{"formula": "TiK2N2", "sg": "P-3m1", "xc": "DFT (PBEsol)", "remark": "without LO-TO splitting", "highest Γ-point phonon frequency [1/cm]": 567}
{"formula": "Sr2CdZnO2Te2", "sg": "P3m1", "xc": "HSEsol", "lowest q = 0 optical phonon frequency ν_opt (minus sign if imaginary) [1/cm]": 41.04}
{"formula": "InAs", "sg": "P6_3mc", "case": "in the InSb lattice", "expt.": "unstrained InAs (F-43m): Young's modulus = 74 GPa; unstrained InAs (zincblende, F-43m): shear modulus = 31.4 GPa (isotropic polycrystal average)", "xc": "DFT (PBEsol)", "modulus of rigidity (Hill average) [GPa]": 20.72, "VRH Young's modulus [GPa]": 44.11, "elastic stiffness coefficient c11 [GPa]": 46.49, "elastic stiffness coefficient c12 [GPa]": 4.33, "elastic stiffness coefficient c13 [GPa]": 0.16, "elastic stiffness coefficient c33 [GPa]": 49.52}
{"formula": "IrIn3O6", "sg": "R-3", "xc": "MACE-MPA-0 (machine-learned potential)", "volume per atom [Å^3/atom]": 13.0}
{"formula": "C4H12F2CuN20", "sg": "P4nc", "xc": "r²SCAN+D3(BJ)", "bulk modulus B_0 [GPa]": 29}
{"formula": "CoAuCuIn3", "sg": "P-3m1", "xc": "MACE-MPA-0 (machine-learned potential)", "volume per atom [Å^3/atom]": 20.1}
{"formula": "PtCo7", "sg": "Fm-3m", "case": "+1% (001) biaxial strain", "xc": "DFT (PBEsol)", "volume per atom [Å^3/atom]": 11.3}
{"formula": "SrMgSn2O6", "sg": "R3", "xc": "MACE-MPA-0 (machine-learned potential)", "remark": "without LO-TO splitting", "highest Γ-point phonon frequency [1/cm]": 622}
{"formula": "MnLaSiN", "sg": "P4/nmm", "case": "-3.6% [001] uniaxial strain", "xc": "PET-OMat-S (machine-learned potential)", "volume per atom [Å^3/atom]": 15.5}
{"formula": "Sb2Te3", "sg": "R-3m", "case": "-1.5% biaxial strain in the (10-10) plane", "xc": "DFT (LDA)", "near-Fermi-level density of states (DOS, window half-width ≈ 0.2 eV) [states/eV per atom]": 0.321}
{"formula": "ZnTe", "sg": "P6_422", "expt.": "ZnTe (F-43m): hole mass = 0.6 m_e (300 K)", "xc": "GLLB-SC", "harmonic mean of the directional hole effective masses [m_0]": 0.120}
{"formula": "C5H4N2O2", "sg": "P2_1/m", "case": "pressure: 1 GPa", "expt.": "C5H4N2O2 (P21/m) at ambient pressure: volume = 10.17 Å³/atom (293 K, diffraction)", "xc": "rVV10", "volume per atom [Å^3/atom]": 9.1}
{"formula": "RhLiSi2", "sg": "P2_1/m", "case": "in the MgRhSi2 lattice", "xc": "DFT (PBEsol)", "near-Fermi-level density of states (DOS, window half-width ≈ 0.2 eV) [states/eV per atom]": 0.314}
{"formula": "NaCl-type SnS", "expt.": "volume = 24.39 Å³/atom (diffraction)", "xc": "PET-OMat-S (machine-learned potential)", "volume per atom [Å^3/atom]": 25.0}
{"formula": "HfAu2K2Te4", "sg": "C222", "xc": "LAK", "formation enthalpy [eV/atom]": -0.72}
{"formula": "CdCu2GeS3Se", "sg": "Cm", "xc": "PBEsol+D3(BJ)", "remark": "doubtful: the gap is so narrow that the bands may be inverted", "m_e* [m_0]": 0.06}